{"formula": "CsCl-type IrZr", "experimental value": "volume 18.26 Å³/atom (diffraction)", "xc": "vdW-DF3-opt2", "cell volume per atom [A^3/atom]": 17.7}
{"formula": "face-centered tetragonal indium metal", "experimental value": "volume 26.02 Å³/atom (diffraction)", "xc": "SCAN", "cell volume per atom [A^3/atom]": 26.1}
{"formula": "AuCl3", "sg": "P21/c", "experimental value": "volume 26.81 Å³/atom (diffraction)", "xc": "HSE06", "cell volume per atom [A^3/atom]": 33.7}
{"formula": "indium(III) fluoride", "sg": "#167", "experimental value": "volume 15.19 Å³/atom (diffraction)", "xc": "r²SCAN+D3", "cell volume per atom [A^3/atom]": 14.3}
{"formula": "B1 lanthanum mononitride", "experimental value": "volume 18.62 Å³/atom (diffraction)", "xc": "PBE", "cell volume per atom [A^3/atom]": 18.7}
{"formula": "PbCl2-type tin(II) chloride", "experimental value": "volume 26.49 Å³/atom (diffraction)", "xc": "HSEsol", "cell volume per atom [A^3/atom]": 26.5}
{"formula": "Ir3La", "sg": "#166", "xc": "PET-OMATPES (a learned potential that was trained on r²SCAN), at its own relaxed structure and not DFT's", "cell volume per atom [A^3/atom]": 18.6}
{"formula": "Heusler InTiPd2", "xc": "revPBE+D3", "cell volume per atom [A^3/atom]": 15.9}
{"formula": "perovskite samarium orthochromite", "experimental value": "SmCrO3 (Pm-3m): volume 11.50 Å³/atom (diffraction)", "xc": "r²SCAN+U", "cell volume per atom [A^3/atom]": 11.3}
{"formula": "orthorhombic calcium tin oxide", "experimental value": "volume 12.42 Å³/atom (diffraction)", "xc": "vdW-DF2", "cell volume per atom [A^3/atom]": 13.4}
{"formula": "full-Heusler VRu2Si", "xc": "rev-vdW-DF2", "cell volume per atom [A^3/atom]": 12.9}
{"formula": "BaYb2CuO5", "sg": "Pnma", "experimental value": "volume 13.28 Å³/atom (diffraction)", "xc": "B3LYP", "cell volume per atom [A^3/atom]": 13.7}
{"formula": "CaMgSi", "sg": "Pnma", "experimental value": "volume 22.93 Å³/atom (296 K, diffraction)", "xc": "r²SCAN+D3", "cell volume per atom [A^3/atom]": 22.3}
{"formula": "AlTaNi2", "sg": "#225", "xc": "OFR2", "cell volume per atom [A^3/atom]": 13.0}
{"formula": "LaAuSb2", "sg": "P4/nmm", "experimental value": "volume 25.66 Å³/atom (diffraction)", "xc": "revPBE+D3", "cell volume per atom [A^3/atom]": 24.8}
{"formula": "orthorhombic Sb2Se3", "sg": "Pnma", "experimental value": "volume 26.92 Å³/atom (diffraction)", "xc": "optB88-vdW", "cell volume per atom [A^3/atom]": 28.5}
{"formula": "α-ThSi2-type lanthanum disilicide", "xc": "r²SCAN+D3", "cell volume per atom [A^3/atom]": 21.5}
{"formula": "fluorite-type strontium difluoride", "experimental value": "volume 15.54 Å³/atom (diffraction)", "xc": "PBEsol", "cell volume per atom [A^3/atom]": 15.9}
{"formula": "NbNi3", "sg": "Pmmn", "experimental value": "volume 12.32 Å³/atom (diffraction)", "xc": "revPBE", "cell volume per atom [A^3/atom]": 12.6}
{"formula": "defect chalcopyrite cadmium gallium sulfide", "sg": "#82", "experimental value": "volume 22.37 Å³/atom (diffraction)", "xc": "LAK", "cell volume per atom [A^3/atom]": 23.7}
{"formula": "InCdCsTe3", "sg": "#15", "experimental value": "volume 39.58 Å³/atom (293 K, diffraction)", "xc": "optB88-vdW", "cell volume per atom [A^3/atom]": 41.0}
{"formula": "Cs2Sb", "sg": "#62", "experimental value": "volume 46.27 Å³/atom (diffraction)", "xc": "vdW-DF-cx", "cell volume per atom [A^3/atom]": 46.1}
{"formula": "calcium metagermanate perovskite", "sg": "#62", "experimental value": "volume 10.32 Å³/atom (diffraction)", "xc": "r²SCANh", "cell volume per atom [A^3/atom]": 10.2}
{"formula": "ilmenite sodium bismuthate(V)", "sg": "#148", "experimental value": "volume 14.31 Å³/atom (diffraction)", "xc": "SCAN", "cell volume per atom [A^3/atom]": 14.2}